Calculated properties

With SevenNet-0 (machine-learned potential), we obtain for B2 NiGa (Pm-3m) (-3% biaxial strain in the (110) plane, other dimensions held) an energy relative to the unstrained structure of 26.32 meV per atom and a ⟨σ∥⟩ (tension positive) of -12.69 GPa.
With PET-OMat-S (machine-learned potential), we obtain for Ta4Nb3C7 (R-3m) an E_f of -0.59 eV atom⁻¹.
Calculations on ordered Hf0.5Ti0.5Si2 (Amm2) with r2SCAN+rVV10 (remark: doubtful: it includes the strain energy of another functional's geometry) yield an E_f of -0.57 eV atom⁻¹.
With PBE, we obtain for Cr3Zn9Tl (Fmm2) a lattice parameter a of 13.11 angstrom, a lattice parameter b of 13.28 angstrom and a c-axis lattice parameter of 9.330 angstrom.
Calculations on lithium ditungstate (Li2W2O7) (P-1) (-2% biaxial strain in the (001) plane) with HSE06@PBE yield a theoretical lowest direct bandgap of 5.448 eV. Experiment gives unstrained Li2W2O7 (P-1) an optical gap of 4.03 eV (powder, absorption onset in UV-Vis diffuse reflectance).
Calculations on scheelite-type calcium molybdenum oxide (-1% biaxial strain in the (001) plane) with PET-MAD-S 1.6 (machine-learned potential) yield an energy relative to the unstrained structure of 1.470 meV per atom and a ⟨σ∥⟩ (tension positive) of -1.850 GPa.
With PBEsol, we obtain for WMoSi4 (P2) (+2% biaxial strain in the (001) plane) a longest Si bond length in the first coordination shell of 2.707 angstrom and an out-of-plane strain ε⊥ for the (001) orientation of -0.895 %.
Calculations on W2CoSi (F-43m) with PBE yield a D_calc of 13.55 g/cm^3, an average nearest-neighbour interatomic distance of 2.625 angstrom, a lattice parameter a of 6.063 angstrom and an average W-site bond length (8 nearest neighbors) of 2.625 angstrom.